InGaAsSb (space group Pmm2) (-1.5% biaxial strain in the (001) plane) was studied in mBJ, where its theoretical band gap equals 0.29 eV. Within PBE, TiCo2Al (space group P4/mmm) is found to have a density of states within about 0.2 eV of the Fermi level of 0.515 states/eV per atom, a mean Fermi velocity of 3.122 10⁵ m/s, a spin polarisation near the Fermi level of 53.32 % and a largest spin moment on one atom of 0.643 μB. When TiCo2Al (Fm-3m) is measured, the ordered moment is 0.35 μB (for Co). Within PBEsol, A15 vanadium-gallium (spins ferromagnetic) is found to have a net moment of 0.00 μB/atom. A 2D sheet of Bi2Sb2SeTe5 was studied in HSE06, where its theoretical smallest direct gap equals 1.435 eV. Within AM05, AlAs (space group Pa-3) is found to have a lowest optical phonon at the zone centre (negative if imaginary) of 83.42 cm⁻¹. Within PBE, BaSrHfNbO6 (space group F-43m) is found to have a volume of 14.1 Å³/atom. Within PBEsol, PbZr3O4F6 (space group Fm-3m) is found to have a lowest optical phonon at the zone centre (negative if imaginary) of 54.95 cm⁻¹. MnGe3Se3Te (space group P4/mmm) was studied in PBE (remark: not the ground state; doubtful: it includes the strain energy of another functional's geometry), where its energy of formation equals -0.16 eV/atom. SnSi2O6 (space group C2) (-1.6% biaxial strain in the (001) plane) was studied in PBEsol (remark: doubtful), where its hole mass (harmonic mean over directions) equals 3.140 m_e. Within MACE-MPA-0 (machine-learned potential), AuPd3In4 (space group P3m1) is found to have a volume of 20.3 Å³/atom. Within PBE+D3(BJ), SrHgPBr (space group Pmm2) (+2% uniaxial strain along [010]) is found to have a longest distance from Br to its first shell of neighbours of 3.167 Å and a mean transverse strain of 0.030 %. lanthanum scandate (LaScO3) (space group P3m1) was studied in TPSS, where its mean electron mass equals 1.02 m_e.